Computed values

CsCl-type LuPd (Pm-3m) by rev-vdW-DF2 => a-axis lattice constant 3.415 Å [experiment: a = 3.422 Å (diffraction)]